crystal & space group & method & remark & formation energy [eV per atom] & experiment \\
\hline
Al5As4Sb & Imm2 & LDA & - & -0.38 & - \\
AlPt$_5$Si & No. 123 & optB88-vdW & - & -0.63 & - \\
LiNiO2 & P21/c & HSE06 & - & -1.53 & LiNiO2 (R-3m): formation enthalpy = -593.2 kJ/mol, or -1.537 eV/atom (powder, 298 K, high-temperature oxide melt drop solution calorimetry) \\
Ti2MoS5Se & P3m1 & LDA & - & -1.24 & - \\
Ti$_2$Ge & No. 139 & BEEF-vdW & - & -0.45 & - \\
Zn$_2$Ag$_2$LaMg & No. 164 & SevenNet-0 (machine-learned potential) & - & -0.27 & - \\
SnGaAl$_3$Sb$_2$Te & No. 8 & PET-OMAD-S (machine-learned potential) & - & -0.10 & - \\
SnHfSr$_2$O$_6$ & No. 12 & r2SCAN+rVV10 & - & -3.15 & - \\
AlRhMg & No. 189 & HSE06 & doubtful: it includes the strain energy of another functional's geometry & -0.72 & - \\
RhNaF6 & R-3, rhombohedral & SevenNet-0 (machine-learned potential) & doubtful: it relaxed to a cell whose proportions differ from the given one's by over 8% & -1.77 & - \\
CsRbK2Se2 & P4mm & GGA-PBEsol & - & -1.07 & - \\
Ga$_2$Zn$_2$Pt$_2$Mg & No. 166 & SCAN & doubtful: it includes the strain energy of another functional's geometry & -0.67 & - \\
AlAuS$_2$ & No. 122 & HSE06 & - & -0.70 & - \\
PtScP & No. 187 & GGA-PBEsol & - & -1.26 & - \\
Ti$_2$HfS$_5$Se & No. 156 & r²SCAN & doubtful: it includes the strain energy of another functional's geometry & -1.57 & - \\
NiPd$_3$Mn$_4$ & No. 123 & HSE06 & - & -0.60 & - \\